First-principles data

Formula & Symmetry & Case & Method & Remark & Result & expt. \\
\hline
ZrNi2 & Fd-3m & - & PBEsol & - & lowest optical-branch frequency at the BZ center (negative for an imaginary mode) 97.87 cm⁻¹ & - \\
SiHfCN & Cm & - & SCAN & doubtful: it includes the strain energy of another functional's geometry & heat of formation -0.6 eV/atom & - \\
Li2IrCd & F-43m & - & r2SCAN & - & volume 15 A^3/atom & - \\
AlB2-type yttrium diboride & P6/mmm & uniaxially strained by -1.5% along [1-100] & rSCAN & - & volume 12 A^3/atom & unstrained YB2 (P6/mmm): volume 11.98 Å³/atom (diffraction) \\
Sn2S3Se & Imm2 & uniaxially strained by +1.2% along [100] & r2SCAN & - & energy relative to the unstrained structure 0.769 meV atom⁻¹; uniaxial stress (tension positive) 0.877 GPa & - \\
CuIO3 & P63 & - & PBEsol & doubtful & hole effective mass m_h* harmonically averaged over directions 1.779 m0 & - \\
Co3Ni4Ge4 & P3m1 & -1% (11-20) biaxial strain & PBEsol & - & DOS near E_F (about ±0.4 eV) 0.826 states/eV per atom; energy relative to the unstrained structure 2.131 meV atom⁻¹; mean in-plane stress (negative in compression) -2.959 GPa & - \\
Na2Li2VO4 & Cmcm & - & PBE+U & - & lattice parameter a 9.146 Å; length of lattice vector b 7.933 Å; length of lattice vector c 6.331 Å & - \\
BaO2 & Pnma & - & SCAN & - & total energy with respect to the I4/mmm structure 23.08 meV atom⁻¹ & - \\
elemental silicon (Si) & P63/mmc & - & PET-OMat-S (machine-learned potential) & - & volume 15 A^3/atom & Si (Fd-3m): volume 20.02 Å³/atom (diffraction) \\
Sc2CaTiO6 & R3 & - & PBE & doubtful & effective mass of electrons 4.53 m0 & - \\
TaNb4N5 & P-6m2 & +1.5% (0001) biaxial strain & PBEsol & - & lattice strain perpendicular to the (0001) planes -0.526 % & - \\
BaSnS2 & P21/c & +2% strain along the [010] axis, no transverse cell relaxation & r2SCAN+rVV10 & - & effective mass of electrons 0.63 m0 & - \\
Li2Fe2PAs & P4mm & uniaxially strained by -2.25% along [001] & PBEsol & - & calculated bandgap energy 0.0 eV & - \\
AuCuSn2 & P-31m & uniaxially strained by +1.2% along [1-100] & PET-OMat-S (machine-learned potential) & - & volume 22 A^3/atom & - \\
3C-SiC & F-43m & +2.25% biaxial strain in the (110) plane, other dimensions held & EDIP (force field) & - & energy relative to the unstrained structure 18.14 meV atom⁻¹; mean in-plane stress (negative in compression) 12.12 GPa & - \\